Computed values

When a (100) film of RuCoGeSi (thickness t ≈ 14 Å (ordered-cell indices), Sn substitution at the outermost Ge sites) is calculated with DFT-PBE, the WF is 4.15 eV.
When YTaO<sub>4</sub> (P2<sub>1</sub>/c, #14) is calculated with DFT-r2SCAN, the cell volume per atom is 13.1 Å3/atom. Experimentally, YTaO4 (P2/c) has a volume of 12.21 Å³/atom (diffraction).
We ran PET-OMAD-S (machine-learned potential) on a (11-20)-oriented L1₁-ordered PtCu surface (8.2 Å thick layer) and found that its surface energy γ is 2.17 J m⁻².
When a sheet of Hf2Te3S3 (under +1% of biaxial strain in its plane) is calculated with DFT-PBEsol, the cell parameter a is 3.713 Å, the b-axis lattice constant is 5.962 Å and the vertical height h between the lowest and highest atoms is 6.419 Å.
We ran PBE+D3 on a Ga-for-Si substitution (GaSi) (next to 1 Ge and 3 Si) in Si<sub>2</sub>CGe (P3m1, #156) (dopant: Ga, 25%) and found that its DOS within ~0.4 eV of E<sub>F</sub> is 0.179 states/eV per atom.
We ran GFN1-xTB (tight binding) on ordered In<sub>0.5</sub>Ga<sub>0.5</sub>N (Pmc2<sub>1</sub>, #26) and found that its cell volume per atom is 14.9 Å3/atom.
We ran DFT-PBEsol on a vanadium-for-Ti substitution in YTiSi (P4/nmm, #129) (dopant: V, 12.5%) and found that its cell parameter a is 3.977 Å, its unit-cell parameter c is 7.501 Å, its average distance from the impurity site to the 8 nearest atoms is 2.698 Å and its relative variation of the volume per atom is -0.922 %.
We ran PET-OMat-S (machine-learned potential) on a neutral In vacancy defect (VIn) in zinc-blende InN (N-rich limit, 32-atom supercell) and found that its formation energy is 6.17 eV.
We ran DFT-PBE on a (001)-oriented C49 ZrSi<sub>2</sub> surface (7.3 Å thick layer) and found that its WF is 4.04 eV. As measured, ZrSi2 (Cmcm) has a work function of 3.95 eV.
When a neutral Se vacancy defect (VSe) (next to 2 Mo and 1 Ta) in TaWMo<sub>2</sub>Se<sub>8</sub> (Pmm2, #25) (simulation box of 24 atoms) is calculated with GFN1-xTB (tight binding), the DOS within ~0.4 eV of E<sub>F</sub> is 0.221 states/eV per atom.
When HfTaSe<sub>4</sub> (P2/m, #10) is calculated with rev-vdW-DF2, the cell volume per atom is 23.4 Å3/atom.
When Nb<sub>3</sub>HfO<sub>8</sub> (Immm, #71) is calculated with optB88-vdW (remark: doubtful: it includes the strain energy of another functional's geometry), the heat of formation is -3.16 eV/atom.
We ran PET-OMAD-S (machine-learned potential) on Al4GaAsSb4 (Cm) and found that its arithmetic mean of the Voigt and Reuss shear moduli is 29.66 GPa, its VRH Young's modulus is 75.00 GPa, its largest normal-mode wavenumber at the simulation cell's Brillouin-zone center is 331.2 1/cm, its alloy formation enthalpy from the Cm parent compounds Ga<sub>5</sub>AsSb<sub>4</sub> and Al<sub>5</sub>AsSb<sub>4</sub> is 10.21 meV/atom, its polycrystalline Poisson's ratio ν (Hill average) is 0.264 and its Vickers hardness (empirical model) is 4.478 GPa.
We ran DFT-PBE on ZrGeSi<sub>4</sub>N<sub>8</sub> (C2/m, #12) (remark: doubtful: it includes the strain energy of another functional's geometry) and found that its alloy formation enthalpy from the Imma parent compounds GeSi<sub>2</sub>N<sub>4</sub> and ZrSi<sub>2</sub>N<sub>4</sub> is 30.29 meV/atom.
When the (10-11) surface of TiO2 (P3121) (7.8 Å film) is calculated with DFT-PBE, the conduction band minimum below the vacuum level is 4.46 eV. Experiment gives TiO2 (phase not stated) an electron affinity of 3.9 eV.
When a neutral Ge vacancy defect (VGe) (site 2 of 3) in ordered Sn<sub>1.5</sub>Ge<sub>1.5</sub>N<sub>4</sub> (Pm, #6) (simulation box of 28 atoms) is calculated with SCAN, the calculated max. energy gap near E<sub>F</sub> is 0.662 eV and the calculated electronic gap between occupied and empty levels is 0.000 eV.
We ran PET-OMAD-S (machine-learned potential) on a (100)-oriented Mg<sub>2</sub>Cd<sub>2</sub>HgTeSe<sub>4</sub> surface (C2, #5) (9.7 Å thick layer) and found that its surface energy γ is 0.56 J m⁻².
When WMoS2Te2 (P3m1) is calculated with PBE0, the calculated max. energy gap near E<sub>F</sub> is 1.552 eV and the calculated electronic gap between occupied and empty levels is 1.552 eV.
We ran rSCAN on a neutral Se antisite on the Ge site (SeGe) (site 1 of 2) in a sheet of GeAsSe (simulation box of 24 atoms) (remark: doubtful) and found that its ionization potential (IP) is 5.25 eV.
When a (110)-oriented ordered PbS<sub>0.2</sub>Se<sub>0.8</sub> surface (I4/mmm, #139) (6.1 Å thick layer) is calculated with PW91 (remark: doubtful: it includes the strain energy of another functional's geometry), the surface energy γ is 0.17 J m⁻².
When a (10-10) film of SnCu (approximately 11 Å thick, with Ti on the outermost Sn sites) is calculated with r²SCAN+rVV10 (remark: doubtful), the DOS within ~0.2 eV of E<sub>F</sub> is 0.392 states/eV per atom.
We ran DFT-PBE on a (10-10)-oriented hexagonal Ta<sub>2</sub>N surface (P-31m, #162) (18.2 Å thick layer) and found that its DOS within ~0.2 eV of E<sub>F</sub> is 0.501 states/eV per atom.
We ran DFT-PBEsol on anatase-type SnO2 (I41/amd) and found that its cell volume per atom is 13.8 Å3/atom. Experimentally, SnO2 (P42/mnm) has a volume of 11.92 Å³/atom (diffraction).
We ran TPSS on HfN (Fm-3m, #225) and found that its DOS within ~0.4 eV of E<sub>F</sub> is 0.278 states/eV per atom.